Calculated properties

revPBE run on germanium diiodide, nanosheet finished: lowest Γ-point phonon frequency excluding acoustic modes (imaginary reported as negative) = 50.32 cm-1
DFT (PBE) run on LiMgSn intermetallic in P6_3/mmc finished: lowest Γ-point phonon frequency excluding acoustic modes (imaginary reported as negative) = -41.12 cm-1
DFT (PBE) run on rubidium hexafluoroplatinate(IV) in P-3m1, +0.75% shear strain between [11-20] and [1-100] finished: lowest Γ-point phonon frequency excluding acoustic modes (imaginary reported as negative) = 49.89 cm-1, mean clamped-ion dielectric constant = 2.328, long-wavelength refractive index n_∞ averaged over polarisation directions = 1.526; vs measured: unstrained Rb2PtF6 (P-3m1): refractive index 1.542 (powder, at 589 nm, in the basal plane, grain immersion in white light)
PET-OMAD-S+D3(BJ) (machine-learned potential) run on wurtzite indium(III) antimonide finished: lowest Γ-point phonon frequency excluding acoustic modes (imaginary reported as negative) = 26.74 cm-1
PBE+D3 run on Al2NP in R3m finished: lowest Γ-point phonon frequency excluding acoustic modes (imaginary reported as negative) = 154.7 cm-1
DFT-LDA run on CdI2-type cobalt bromide finished: lowest Γ-point phonon frequency excluding acoustic modes (imaginary reported as negative) = 100.6 cm-1
PET-OMat-S (machine-learned potential) run on FeCoGeSi in P2_1 finished: lowest Γ-point phonon frequency excluding acoustic modes (imaginary reported as negative) = 148.3 cm-1
PBE+D3(BJ) run on In2SeS in P3m1 finished: lowest Γ-point phonon frequency excluding acoustic modes (imaginary reported as negative) = 23.06 cm-1